Simulation summary

We ran DFT-PBEsol on SiSn (Cm) (at 1.5 GPa) and found that its density of states N(E) averaged over approximately EF ± 0.2 eV is 0.079 states/eV per atom. When hcp nickel (P6₃/mmc) (shear strain of +3% between the [11̄00] and [112̄0] directions) is calculated with DFT-r2SCAN, the density of states N(E) averaged over approximately EF ± 0.2 eV is 1.504 states/eV per atom, the mean Fermi speed is 2.581 10⁵ m/s, the electron spin polarization in an energy window around EF is -80.73 %, the largest on-site spin moment is 0.734 μB, the strain energy per atom is 3.502 meV atom⁻¹ and the τ_shear is 3.570 GPa. Experiment gives unstrained Ni (Fm-3m) an ordered moment of 0.62 μB (for Ni, neutron scattering). When Pt3Sn (P63/mmc) (on the lattice of Ni3Sn) is calculated with DFT-r2SCAN (remark: doubtful), the density of states N(E) averaged over approximately EF ± 0.2 eV is 0.366 states/eV per atom. We ran OFR2 on GaGe₅ (P6̄m2) and found that its density of states N(E) averaged over approximately EF ± 0.2 eV is 0.458 states/eV per atom. We ran rMS-RPBEl on NbPt₂ (Immm) and found that its density of states N(E) averaged over approximately EF ± 0.2 eV is 0.510 states/eV per atom and its mean Fermi speed is 6.412 10⁵ m/s. When Rh₄Co (I4/m) is calculated with r2SCAN+rVV10, the density of states N(E) averaged over approximately EF ± 0.2 eV is 1.213 states/eV per atom, the electron spin polarization in an energy window around EF is -1.65 % and the largest on-site spin moment is 2.227 μB. We ran OFR2 on Ti₄InSnC₂ (P6̄m2) (at the lattice parameters of Ti₄InAlC₂) and found that its density of states N(E) averaged over approximately EF ± 0.2 eV is 0.379 states/eV per atom. We ran DFT-r2SCAN on Ta₃W₅ (I4̄m2) and found that its density of states N(E) averaged over approximately EF ± 0.2 eV is 0.439 states/eV per atom. When Hf₆PtAl₂ (P6̄2m) is calculated with LAK, the density of states N(E) averaged over approximately EF ± 0.2 eV is 0.662 states/eV per atom. When RuNiAgAl2 (I4mm) (+0.75% biaxial strain in the (001) plane) is calculated with v2-sregTM, the density of states N(E) averaged over approximately EF ± 0.2 eV is 0.396 states/eV per atom. When Zr₃Ti₃CuSe₂ (P6̄2m) is calculated with LDA (VWN), the density of states N(E) averaged over approximately EF ± 0.2 eV is 0.576 states/eV per atom. We ran DFT-HSE06 on Nb (Im-3m) (+1% biaxial strain in the (001) plane) and found that its density of states N(E) averaged over approximately EF ± 0.2 eV is 1.259 states/eV per atom and its mean Fermi speed is 6.644 10⁵ m/s. We ran DFT-r2SCAN on V₃Ru (Immm) and found that its density of states N(E) averaged over approximately EF ± 0.2 eV is 0.617 states/eV per atom and its mean Fermi speed is 4.431 10⁵ m/s. We ran AM05+SOC on ScIr₂In (Fm3̄m) (at the lattice parameters of ScNi₂In) and found that its density of states N(E) averaged over approximately EF ± 0.2 eV is 0.130 states/eV per atom. We ran DFT-HSE06 on PtPd (I4₁/amd) and found that its density of states N(E) averaged over approximately EF ± 0.2 eV is 1.300 states/eV per atom and its mean Fermi speed is 3.377 10⁵ m/s. When Au₂InSn (I4̄m2) (at the lattice parameters of Au₂PdSn) is calculated with TM, the density of states N(E) averaged over approximately EF ± 0.2 eV is 0.341 states/eV per atom and the mean Fermi speed is 10.83 10⁵ m/s. When Al₂NP (P4̄m2) (uniaxial strain ε = -2.4% along [100]) is calculated with M06-SX (remark: doubtful: the average over energy may be far from the value at the Fermi level itself, and can even change the other way), the density of states N(E) averaged over approximately EF ± 0.2 eV is 0.047 states/eV per atom. We ran DFT-HSE06 on LiTeF₆ (Fm3̄m) (at the lattice parameters of AgTeF₆) and found that its density of states N(E) averaged over approximately EF ± 0.2 eV is 0.482 states/eV per atom. We ran DFT (LDA) on ZrNbS3Te (P3m1) and found that its density of states N(E) averaged over approximately EF ± 0.2 eV is 0.620 states/eV per atom. When CuSn2 (I4/mcm) is calculated with DFT-r2SCAN, the density of states N(E) averaged over approximately EF ± 0.2 eV is 0.384 states/eV per atom. When Zr₂SiP₃ (P4̄m2) is calculated with DFT-HSE06, the density of states N(E) averaged over approximately EF ± 0.2 eV is 0.209 states/eV per atom. When B20 rhenium monosilicide is calculated with r2SCAN+SOC, the density of states N(E) averaged over approximately EF ± 0.2 eV is 0.650 states/eV per atom. When cubic Laves phase NbCr₂ (+1.5% (001) biaxial strain) is calculated with HISS, the density of states N(E) averaged over approximately EF ± 0.2 eV is 0.408 states/eV per atom, the strain energy per atom is -15.81 meV atom⁻¹ and the average of the two in-plane principal stresses (tension taken as positive) is -18.15 GPa. When Sr₂PdPtGe₆ (Amm2) is calculated with r2SCAN+SOC, the density of states N(E) averaged over approximately EF ± 0.2 eV is 0.349 states/eV per atom. When Y₂In₂S (R3̄m) is calculated with DFT-HSE06, the density of states N(E) averaged over approximately EF ± 0.2 eV is 0.479 states/eV per atom. When Ca₃MgCu₂ (P4/mmm) (-0.5% (100) biaxial strain) is calculated with DFT-r2SCAN, the density of states N(E) averaged over approximately EF ± 0.2 eV is 0.786 states/eV per atom. When RuNi (P4/nmm) is calculated with DFT-r2SCAN, the density of states N(E) averaged over approximately EF ± 0.2 eV is 1.273 states/eV per atom, the mean Fermi speed is 3.605 10⁵ m/s, the direction-averaged Drude plasma frequency is 7.094 eV, the unscreened plasma energy in the basal plane is 7.515 eV, the c-axis unscreened plasma energy is 6.165 eV and the product of resistivity and electron mean free path, averaged over directions is 4.527 10⁻¹⁶ Ω m². When ZrTiV₂N₄ (Pmmm) is calculated with DFT-r2SCAN, the density of states N(E) averaged over approximately EF ± 0.2 eV is 0.626 states/eV per atom. When HfRuIr₆ (P4/mmm) is calculated with OFR2, the density of states N(E) averaged over approximately EF ± 0.2 eV is 0.806 states/eV per atom. When TaVTi₄Ga₂ (I4/mmm) (+2% (001) biaxial strain) is calculated with DFT-HSE06, the density of states N(E) averaged over approximately EF ± 0.2 eV is 0.455 states/eV per atom, the electron spin polarization in an energy window around EF is -56.34 % and the largest on-site spin moment is 2.553 μB. When ordered Hf₀.₅Ti₀.₅Au (P4mm) is calculated with DFT-PBEsol, the density of states N(E) averaged over approximately EF ± 0.2 eV is 0.515 states/eV per atom, the mean Fermi speed is 4.379 10⁵ m/s, the GH is 70.42 GPa, the E_VRH is 184.0 GPa, the elastic constant C11 is 207.5 GPa and the elastic constant C12 is 135.8 GPa. When Heusler NbCo₂Al (shear strain of +3% between the [001] and [110] directions) is calculated with PBEsol+SOC, the density of states N(E) averaged over approximately EF ± 0.2 eV is 0.367 states/eV per atom, the largest on-site spin moment is 1.003 μB and the maximum magnitude of the site-projected orbital moment is 0.036 μB. Measurements on unstrained NbCo2Al (Fm-3m) find an ordered moment of 0.67 μB (for Co).